| Compound | Symmetry | System | Method | Remark | Result | measured |
|---|---|---|---|---|---|---|
| matlockite-type BaFCl | P4/nmm | (100) facet, thickness t = 4.3 Å | PBE0@PBE | - | computed smallest direct gap 7.581 eV | - |
| La2AlGaSe6 | R3 | - | DFT (PBE) | - | density 4.355 g/cm³; mean distance to the nearest neighbour 2.472 Å; lattice constant a 7.131 Å; lattice constant c 22.04 Å; mean distance from Ga to its 3 nearest neighbours 2.349 Å; mean distance from Al to its 3 nearest neighbours 2.323 Å | - |
| hexagonal cadmium(II) sulfide | - | neutral S monovacancy (V$_{\mathrm{S}}$), 36-atom supercell, Cd-rich conditions | DFT-LDA | - | formation energy 1.47 eV | - |
| PdTeSe | P2$_{1}$3 | - | r2SCAN+rVV10 | doubtful: it includes the strain energy of another functional's geometry | energy of mixing from PdTe2 and PdSe2 in the Pa-3 structure -4.012 meV/atom | - |
| WC-type molybdenum monophosphide | - | (11$\bar{2}$0) facet, thickness t = 8.0 Å | DFT (PBE) | - | density of states within about 0.2 eV of the Fermi level 0.933 states/eV per atom | - |
| tantalum disulphide | - | freestanding sheet | DFT (PBEsol) | - | work function 5.15 eV | - |
| disodium selenate | Fddd | - | r2SCAN meta-GGA | - | computed widest gap near the Fermi level 4.277 eV; computed gap between filled and empty levels 4.277 eV | - |
| HgMgSe2 | P63mc | Sb substituting for Se (next to 1 Hg and 3 Mg), 1 in 16 | r2SCAN meta-GGA | - | lattice constant a 4.310 Å; lattice constant c 14.10 Å; mean distance from the doped site to its 4 nearest neighbours 2.746 Å; change in volume per atom 1.573 % | - |
| CoPtSi2 | Pmn21 | (100) surface, 10.3 Å film | r2SCAN meta-GGA | - | work function 4.81 eV | - |
| hafnium palladium silicide (HfPdSi) | Pnma | (001) facet, thickness t = 3.8 Å | DFT (PBE) | - | mean distance to the nearest neighbour 2.492 Å; distance between the film's outermost nuclei 2.183 Å; shortest distance between two atoms 2.390 Å | - |
| Sn2AsBr | Pmn21 | - | DFT (PBE) | - | hole mass (harmonic mean over directions) 0.299 m_e | - |
| rock salt lead monoselenide | - | (001) facet, thickness t = 15.3 Å | HSE03 | - | electron affinity 3.62 eV | PbSe (Fm-3m): electron affinity 4.2 eV |
| α-quartz SiO2 | P3221 | (0001) surface, 5.5 Å film | r2SCAN meta-GGA | - | electron affinity 4.59 eV | SiO2 (amorphous): electron affinity 0.9 eV (300 K, approximate) |
| In2AlAs2Sb | Imm2 | Pb substituting for In (next to 4 As), 1 in 10 | r2SCAN meta-GGA | doubtful: it includes the strain energy of another functional's geometry | substitution energy 1.28 eV | - |
| WMo2 | Cmcm | (001) surface, 11.1 Å film | DFT-LDA | - | computed band gap 0.00 eV | - |
| ordered Sc$_{0.5}$In$_{0.5}$N | Pmmn | (010) facet, thickness t = 4.6 Å | r2SCAN meta-GGA | - | ionization potential 4.17 eV | - |
| SnGe5N8 | Pm | - | DFT (PBEsol) | - | longitudinal speed of sound in a polycrystal 6.527 km/s; transverse speed of sound in a polycrystal 3.463 km/s; elastic Debye temperature 489.8 K | - |
| ordered Hf$_{0.75}$Zr$_{0.25}$SeTe | - | freestanding sheet | DFT (PBE) | doubtful: the cell and its end members may not have kept one structure | energy of mixing from HfSeTe and ZrSeTe as such sheets -0.530 meV/atom | - |
| SrSbSe$_{3}$ | R$\bar{3}$ | freestanding sheet, 2 monolayers | PBE+rVV10L | - | electron affinity 4.66 eV | - |
| V2W5N7 | Amm2 | C substituting for N (site 7 of 7), 14.3% C | r2SCAN+SOC | - | density of states within about 0.4 eV of the Fermi level 0.431 states/eV per atom | - |
| ordered Ge$_{0.1}$Si$_{0.9}$ | Cm | - | DFT (PBE) | doubtful: the k-points may have missed a band edge, or a crossing of bands | computed widest gap near the Fermi level 0.680 eV; computed gap between filled and empty levels 0.680 eV | - |
| ordered Sc$_{0.6}$Al$_{0.4}$N | Immm | (010) facet, thickness t = 6.6 Å | PET-MAD-S 1.6 (machine-learned potential) | - | surface energy 1.31 J/m2 | - |
| hafnium rhenium silicide (HfReSi) | P31m | neutral Hf monovacancy (V$_{\mathrm{Hf}}$), 27-atom cell, chemical potentials of the pure elements | optB88-vdW | doubtful: it includes the strain energy of another functional's geometry | formation energy 4.76 eV | - |
| titanium tantalum carbide (TiTaC$_{2}$) | R$\bar{3}$m | (11$\bar{2}$0) facet, thickness t = 9.3 Å | DFT (PBEsol) | - | surface energy 3.92 J/m2 | - |
| fcc calcium metal | Fm$\bar{3}$m | (110) facet, thickness t = 13.5 Å | DFT (PBEsol) | - | surface energy 0.60 J/m2 | - |
| BiSbTe$_{3}$ | R3m | freestanding sheet, 1-layer-thick film | r2SCAN+rVV10 | doubtful | ionization potential 5.31 eV | - |
| calcium lanthanum aluminum oxide (CaLaAlO$_{4}$) | I4mm | (100) facet, thickness t = 5.6 Å | r2SCAN meta-GGA | - | electron affinity 1.56 eV | - |
| ordered W$_{0.5}$Mo$_{0.5}$S$_{2}$ | P$\bar{6}$m2 | As substitutional on S (As$_{\mathrm{S}}$) (next to 3 W), on 1 of 16 sublattice sites | rev-vdW-DF2 | - | computed widest gap near the Fermi level 0.394 eV; computed gap between filled and empty levels 0.000 eV | undoped W0.5Mo0.5S2 (alloy, P63/mmc): band gap 1.4 eV (photoluminescence at ambient conditions) |
| ordered InSe$_{0.75}$S$_{0.25}$ | Pm | - | MACE-MPA-0+D3(BJ) (machine-learned potential) | - | volume 29.4 Å³/atom | - |
| cubic spinel trigermanium tetranitride | - | - | r2SCAN+D3(BJ)-ATM | - | static dielectric constant 14.6 | Ge3N4 (phase not stated): static permittivity 6.5 (film) |
| RuNiGe4 | R-3m | neutral Ni vacancy, 24-atom cell | DFT (PBEsol) | - | mean outward shift of the defect site's first shell of neighbours 0.015 Å; largest shift of a host atom 0.366 Å | - |
| ordered ZnS$_{0.5}$Se$_{0.5}$ | R3m | neutral Zn monovacancy (V$_{\mathrm{Zn}}$) (next to 3 S and 1 Se), 28-atom cell, chemical potentials of the pure elements | DFT (PBEsol) | - | formation energy 3.58 eV | - |